Calculated properties

ScAlO3 [C2/m] was studied in r2SCAN, where its cell volume per atom equals 11.2 Å^3/atom. Measurements on ScAlO3 (Pnma) find a volume of 9.30 Å³/atom (293 K, diffraction).

Within r2SCAN, VMnGe [Pnma, no. 62] is found to have a cell volume per atom of 14.2 Å^3/atom.

Li2B2O5 [C2] was studied in r2SCAN+rVV10, where its cell volume per atom equals 7.7 Å^3/atom.

Within r2SCAN, BaGe2 [P4332] is found to have a cell volume per atom of 27.9 Å^3/atom. Experimentally, BaGe2 (I41/amd) has a volume of 27.93 Å³/atom (diffraction).

BaMg2IrH8 [Pmmm, no. 47] was studied in r2SCAN, where its cell volume per atom equals 11.6 Å^3/atom.

MnIrAl2 [P4/mmm, no. 123] was studied in r2SCAN, where its cell volume per atom equals 13.6 Å^3/atom.

Within r2SCAN+rVV10, RbClF4 [I4/mcm] is found to have a cell volume per atom of 18.1 Å^3/atom.

Within HSE06, BaHgO2 [P6_3/mmc, no. 194] is found to have a cell volume per atom of 23.6 Å^3/atom. Experimentally, BaHgO2 (P6322) has a volume of 20.59 Å³/atom (diffraction).